DFT results

When KLiHfTe3 (space group P21/m) is calculated with r²SCAN+rVV10, the mean atomic volume is 31.0 A^3/atom. We ran r²SCAN on YSc2Cu (space group Immm) and found that its mean atomic volume is 22.9 A^3/atom. We ran r²SCAN on CsSc3(SeO3)2F6 (space group P-3m1) and found that its mean atomic volume is 16.6 A^3/atom. We ran r²SCAN on CdSnP14 (space group Pnma) and found that its mean atomic volume is 22.5 A^3/atom. We ran r²SCAN+rVV10 on Na2ZrBr6 (space group P-31m) and found that its mean atomic volume is 30.3 A^3/atom. When La9InAl2 (space group P4/mmm) is calculated with r²SCAN, the mean atomic volume is 31.6 A^3/atom. When Y7Mg2Co2 (space group Imm2) is calculated with r²SCAN, the mean atomic volume is 27.4 A^3/atom. We ran r²SCAN+rVV10 on Sn3SeS3 (space group P21/m) and found that its mean atomic volume is 26.1 A^3/atom. We ran r²SCAN+rVV10 on Rb4GeBr6 (space group R-3c) and found that its mean atomic volume is 35.7 A^3/atom. We ran r²SCAN on Y3RhAg2 (space group Cmmm) and found that its mean atomic volume is 22.5 A^3/atom. When RbZnCrCl6 (space group P312) is calculated with r²SCAN+U+rVV10, the mean atomic volume is 27.2 A^3/atom. When MgPt3 (space group I4/mmm) is calculated with r²SCAN, the mean atomic volume is 15.2 A^3/atom. As measured, MgPt3 (P4/mmm) has a volume of 14.00 Å³/atom (diffraction).